DFT results

pyrite-type nickel disulfide was studied in r²SCAN+rVV10, where its m<sub>spin</sub>(Ni) equals 1.29 μB. Experimentally, it has an ordered moment of 1.17 μB (for Ni, 4.2 K, neutron powder diffraction).

alpha-nickel(II) sulfide was studied in LAK, where its m<sub>spin</sub>(Ni) equals 1.41 μB. Experimentally, it has an ordered moment of 1.7 μB (nickel arsenide structure, for Ni, low-temperature antiferromagnetic phase).

Within optB86b-vdW, pyrite-type nickel diselenide is found to have a m<sub>spin</sub>(Ni) of 0.00 μB.

Ba<sub>3</sub>NiSb<sub>2</sub>O<sub>9</sub> (space group P6<sub>3</sub>mc) was studied in revPBE+D3, where its m<sub>spin</sub>(Ni) equals 1.48 μB.

LiNiPO4 (space group Pnma) was studied in PBE0, where its m<sub>spin</sub>(Ni) equals 1.74 μB. Measurements on LiNiPO4 (Pnma) find an ordered moment of 2.2 μB (olivine, for Ni).

Within optB86b-vdW, CuAl2-type Zr<sub>2</sub>Ni is found to have a m<sub>spin</sub>(Ni) of 0.00 μB.

full-Heusler Ni<sub>2</sub>TiIn was studied in DFT (LDA), where its m<sub>spin</sub>(Ni) equals 0.00 μB and its m<sub>spin</sub>(Ti) equals 0.00 μB.

nickel orthovanadate (space group Cmce) was studied in PBE+D3 (remark: D3 may have made this false), where its m<sub>spin</sub>(Ni) equals 1.47 μB. Measurements on it find an ordered moment of 2.4 μB (single crystal, for Ni, 0.1 K, single-crystal neutron diffraction).

nickel subsulfide (space group R32) was studied in vdW-DF-cx, where its m<sub>spin</sub>(Ni) equals 0.00 μB.

Within hybrid DFT (HSE06), rutile nickel fluoride (space group P4<sub>2</sub>/mnm) is found to have a m<sub>spin</sub>(Ni) of 1.76 μB. Experimentally, it has an ordered moment of 1.99 μB (rutile, powder, for Ni, neutron diffraction).

Heusler Ni2HfAl (space group Fm-3m) was studied in OFR2, where its m<sub>spin</sub>(Ni) equals 0.00 μB.

Yb2Ni12P7 (space group P-6) was studied in BLYP, where its m<sub>spin</sub>(Ni) equals 0.00 μB.

NiCr2O4 (space group Fd-3m) was studied in PBE+D3 (remark: D3 may have made this false), where its m<sub>spin</sub>(Ni) equals 1.29 μB and its m<sub>spin</sub>(Cr) equals 2.25 μB. As measured, NiCr2O4 (Fddd) has an ordered moment of 1.83 μB (for Ni, 2 K, neutron powder diffraction) and an ordered moment of 1.49 μB (for Cr, 2 K, neutron powder diffraction).

monoclinic TaNi<sub>3</sub> was studied in optB88-vdW, where its m<sub>spin</sub>(Ni) equals 0.00 μB.

Within DFT-PBEsol, barium nickel fluoride (space group Cmc2<sub>1</sub>) is found to have a m<sub>spin</sub>(Ni) of 1.54 μB. As measured, BaNiF4 (Cmc21) has an ordered moment of 1.96 μB (for Ni, 4.2 K, powder neutron diffraction).

Within DFT (LDA), wolframite nickel tungstate is found to have a m<sub>spin</sub>(Ni) of 1.32 μB. When it is measured, the ordered moment is 2.25 μB (for Ni, by neutron diffraction, on a single crystal).

Within HSEsol, melonite (nickel ditelluride) is found to have a m<sub>spin</sub>(Ni) of 0.53 μB.

Within revPBE, Heusler Ni<sub>2</sub>MnSn (space group Fm-3m) is found to have a m<sub>spin</sub>(Ni) of 0.25 μB and a m<sub>spin</sub>(Mn) of 3.63 μB.

ilmenite nickel titanate (space group R-3) was studied in vdW-DF-cx, where its m<sub>spin</sub>(Ni) equals 1.46 μB. When NiTiO3 (R-3) is measured, the ordered moment is 2.25 μB (powder, for Ni, neutron diffraction).

Within vdW-DF-cx, perovskite KNiF3 (space group Pm-3m) is found to have a m<sub>spin</sub>(Ni) of 1.51 μB. Experimentally, it has an ordered moment of 2.2 μB (cubic, for Ni, 4.2 K).

Ni2MnIn (space group Fm-3m) was studied in rVV10, where its m<sub>spin</sub>(Ni) equals 0.35 μB and its m<sub>spin</sub>(Mn) equals 3.45 μB. Experiment gives it an ordered moment of 0.34 μB (for Ni, 15 K, XMCD) and an ordered moment of 3.7 μB (for Mn, 15 K, XMCD).

Within r²SCAN+D3, Ni3TeO6 (space group R3) is found to have a m<sub>spin</sub>(Ni) of 1.63 μB. Measurements on it find an ordered moment of 2.03 μB (for Ni, neutron powder diffraction).

CdCl2-type nickel iodide was studied in vdW-DF2, where its m<sub>spin</sub>(Ni) equals 1.28 μB. In experiments on NiI2 (R-3m), the ordered moment is 1.6 μB (for Ni, 4.2 K, neutron diffraction).

Within BEEF-vdW, Ni2P (space group P-62m) is found to have a m<sub>spin</sub>(Ni) of 0.00 μB.